FeTaO4 (P2/c, #13) by HSE06 -> sizes of the largest moments within atomic spheres (Fe) 4.06 μB, sizes of the largest moments within atomic spheres (O) 0.15 μB; vs experiment: FeTaO4 (P42/mnm): ordered moment 2.96 μB (for Fe, 77 K)
BaGeMoO5 (C2/c, #15) by HSE06 -> sizes of the largest moments within atomic spheres (Mo) 1.04 μB
MnHfSb2O8 (Cmmm, #65) by HSE06 -> sizes of the largest moments within atomic spheres (Mn) 4.24 μB
BaAc2Mn2O7 (I4/mmm, #139) by HSE06 -> sizes of the largest moments within atomic spheres (Mn) 3.54 μB
Fe(H2PO4)2·2H2O (P21/c, #14) by HSE06 -> sizes of the largest moments within atomic spheres (Fe) 3.52 μB
CoV2F9 (C2, #5) by HSE06 -> sizes of the largest moments within atomic spheres (Co) 2.64 μB, sizes of the largest moments within atomic spheres (V) 1.16 μB
PaOI2 (R3m, #160) by HSE06 -> sizes of the largest moments within atomic spheres (Pa) 0.69 μB
La2PdRhO6 (C2/m) by HSE06 -> sizes of the largest moments within atomic spheres (Rh) 0.57 μB
SrNi(CO3)2 (R-3, #148) by HSE06 -> sizes of the largest moments within atomic spheres (Ni) 1.75 μB
Li3Ni2SbO6 (C2/m, #12) by HSE06 -> sizes of the largest moments within atomic spheres (Ni) 1.70 μB; vs experiment: ordered moment 1.62 μB (for Ni, low-temperature neutron powder diffraction)
Cu3P2S8 (P-3m1, #164) by HSE06 -> sizes of the largest moments within atomic spheres (Cu) 0.48 μB, sizes of the largest moments within atomic spheres (S) 0.15 μB
V3Br7Cl (P3m1) by HSE06 -> sizes of the largest moments within atomic spheres (V) 2.46 μB
Fe3W(PO4)6 (R3, #146) by HSE06 -> sizes of the largest moments within atomic spheres (Fe) 4.11 μB, sizes of the largest moments within atomic spheres (O) 0.22 μB
MgMn2(PO4)2 (P-1, #2) by HSE06 -> sizes of the largest moments within atomic spheres (Mn) 4.22 μB
Co3CrO8 (C2/m, #12) by HSE06 -> sizes of the largest moments within atomic spheres (Cr) 1.68 μB, sizes of the largest moments within atomic spheres (Co) 1.07 μB
SrVF4 (C2/c, #15) by HSE06 -> sizes of the largest moments within atomic spheres (V) 2.25 μB